Calculated properties

Compound, Symmetry, System, Theory, Remark, Result, experimental value
C12H12F4CuN2, #2, -, r2SCAN+D3(BJ), doubtful: two programs disagree under rVV10, largest atomic spin magnetic moment 0.743 μB, -
RuLaBa2O6, #148, +1.6% uniaxial strain along [1-100], r2SCAN0, "doubtful: the cells may differ in a second way, such as a distortion that only some of them made, so their differences needn't come from the stated change", calculated bandgap energy 3.5 eV, -
Mo2PbK2O8, #166, on the lattice of Tl2PbMo2O8, revTPSS, doubtful, electron effective mass 1.58 m_0, -
LiAs3O8, C2/m, +3% biaxial strain in the (001) plane, r²SCAN, -, electron effective mass 0.51 m_0, -
LiVPtZn, F-43m, -, HSE12s, -, calculated smallest direct gap 0.700 eV; directionally averaged hole effective mass (harmonic mean) 0.288 m_0, -
D022 Al3V, -, "+2% biaxial strain in the (110) plane, other dimensions held", r²SCAN, -, average nearest-neighbor distance 2.646 angstrom; minimum distance from Al to its nearest neighbors 2.646 angstrom; longest Al–neighbour distance in the first coordination sphere 2.825 angstrom, -
NbBiO4, #88, on the lattice of BiVO4, HSE, -, calculated smallest direct gap 4.146 eV; directionally averaged hole effective mass (harmonic mean) 1.268 m_0, "unstrained NbBiO4 (P-1): band gap 3.36 eV (powder, diffuse reflectance)"
ordered Zn0.5Hg0.5Se, #115, -, Stillinger-Weber (force field), -, bulk modulus 58 GPa, -
C18H10Cl2O2Te2, #2, -, HSE06+D3(BJ), doubtful: it includes the strain energy of another functional's geometry, formation energy per atom 0.0 eV per atom, -
Mg2Hf2C, #166, -, LDA, -, formation energy per atom -0.4 eV per atom, -
Sn2ZrO4, P42/mbc, -, GGA-PBEsol, -, calculated bandgap energy 1.8 eV, -
HgAgLiSiTe4, #7, -, HSE, -, calculated bandgap energy 1.3 eV, -
Al3Ru, #194, -, SevenNet-l3i5 (machine-learned potential), -, isotropic shear modulus μ (Hill approximation) 22.35 GPa; Young's modulus (Voigt–Reuss–Hill average) 63.50 GPa; elastic stiffness c11 193.4 GPa; elastic stiffness c12 160.3 GPa; elastic stiffness c13 83.32 GPa; elastic stiffness c33 178.7 GPa, -
Y5CoLi4, P4/mmm, -, PBEsol+DMFT, -, largest long-lived d-shell local moment in the paramagnetic state 0.646 μB; maximum equal-time d-shell moment 1.546 μB; mass enhancement factor 1.246, -
AuBF5, #85, -, r2SCAN+D3(BJ), "doubtful: differences from other cells or methods may come from unequal k-meshes, smearings or other settings", "near-Fermi-level density of states (DOS, window half-width ≈ 0.4 eV) 0.129 states/eV per atom", -
Sr2LaNbO6, C2/m, on the lattice of Ba2LaNbO6, r²SCAN, -, calculated smallest direct gap 3.690 eV, -
FeMoV, #129, -, MACE-MPA-0 (machine-learned potential), -, isotropic shear modulus μ (Hill approximation) 100.2 GPa; Young's modulus (Voigt–Reuss–Hill average) 266.6 GPa; elastic stiffness c11 376.2 GPa; elastic stiffness c12 186.2 GPa; elastic stiffness c13 203.6 GPa; elastic stiffness c33 433.9 GPa, -
C10H8I2N2Pt, #15, -, LDA, -, directionally averaged hole effective mass (harmonic mean) 3.562 m_0, -
C28H26Ge2, #2, -, rVV10, -, bulk modulus 8 GPa, -
Zn3CoEu, #221, -, SevenNet-l3i5 (machine-learned potential), -, longitudinal acoustic velocity (polycrystalline average) 3.651 km s⁻¹; transverse sound velocity v_t of the polycrystalline aggregate 1.879 km s⁻¹; Debye temperature derived from elastic moduli 231.3 K, -
LaZnGa, Ima2, -, HISS+SOC, -, calculated bandgap energy 0.0 eV, -
wurtz-stannite Cu2MgSiS4, -, "+1% biaxial strain in the (001) plane, other dimensions held", HSE, -, calculated bandgap energy 3.0 eV, "unstrained Cu2MgSiS4 (orthorhombic, Pmn21): band gap 3.2 eV"
PbH3BrClF, #62, at 1 GPa, HSE06+D3(BJ), -, electron effective mass 1.01 m_0, -
SrPt4Sn, F-43m, -, BEEF-vdW, -, "near-Fermi-level density of states (DOS, window half-width ≈ 0.2 eV) 0.588 states/eV per atom; elastic stiffness c11 165.4 GPa; elastic stiffness c12 97.70 GPa; elastic stiffness c44 -34.50 GPa", -